Simulation summary

| Crystal | Space group | System | Functional | Volume per atom [Å³/atom] | observed |
|---|---|---|---|---|---|
| half-Heusler TiRhSb | - | - | LDA | 18.2 | - |
| zinc-blende ZnSe | F-43m | -0.8% uniaxial strain along [001] | RPBE+D3 | 22.9 | unstrained ZnSe (F-43m): volume 22.76 Å³/atom (diffraction) |
| rutile tin(IV) oxide | P42/mnm | -4.5% (001) biaxial strain | PBEsol | 11.6 | unstrained SnO2 (P42/mnm): volume 11.92 Å³/atom (diffraction) |
| NaInSe2 | R-3m | at 4 GPa | LDA | 21.5 | NaInSe2 (R-3m) at ambient pressure: volume 23.79 Å³/atom (diffraction) |
| K4Li4Te3S | I4mm | - | PBEsol | 27.3 | - |
| TaNbCo6 | P-6m2 | - | PBE | 12.0 | - |
| fcc copper | - | -0.8% (001) biaxial strain | MACE-MPA-0 (machine-learned potential) | 12.0 | unstrained Cu (Fm-3m): volume 11.81 Å³/atom (diffraction) |
| beta-HgS | F-43m | - | TPSS | 27.1 | volume 25.05 Å³/atom (diffraction) |
| rock-salt BaTe | Fm-3m | - | PBE | 44.3 | volume 42.62 Å³/atom (diffraction) |
| ordered Zr0.5Ti0.5N | R3m | - | PET-MAD-S 1.6 (machine-learned potential) | 13.5 | - |
| CaAlSiH | P3m1 | - | PET-MAD-S 1.6 (machine-learned potential) | 17.4 | - |
| NbGa3 | I4/mmm | -1.5% biaxial strain in the (001) plane | PET-OMat-S (machine-learned potential) | 15.7 | unstrained NbGa3 (I4/mmm): volume 15.65 Å³/atom (293 K, diffraction) |
| NbPd2 | Immm | - | optB88-vdW | 15.9 | - |
| CsCl-type YTl | Pm-3m | - | LDA | 25.2 | volume 26.39 Å³/atom (diffraction) |
| HfNbSi | P3m1 | - | PET-MAD-S 1.6 (machine-learned potential) | 19.0 | - |
| K3AuO | Pm-3m | -1% biaxial strain in the (001) plane | PBEsol+D3 | 26.6 | unstrained K3AuO (Pm-3m): volume 28.78 Å³/atom (diffraction) |
| AlBP2 | R3m | - | PBEsol | 15.8 | - |
| B1 strontium monotelluride | - | - | WC | 35.9 | - |
| ordered Ta0.5Nb0.5P | P-6m2 | - | vdW-DF-C09 | 15.7 | - |
| L12 Ni3Ge | Pm-3m | - | PET-OMAD-S (machine-learned potential) | 10.9 | - |
| cubic cadmium(II) telluride | - | - | PBE+D3(BJ)+SOC | 34.7 | volume 34.01 Å³/atom (diffraction) |
| CaMg2Sb2 | P-3m1 | at 1 GPa | PBEsol | 27.2 | CaMg2Sb2 (P-3m1) at ambient pressure: volume 28.51 Å³/atom (diffraction) |
| HfTaC | R3m | - | PET-OMAD-S (machine-learned potential) | 14.8 | - |
| BaMg4 | I4/mmm | - | RPBE | 33.2 | - |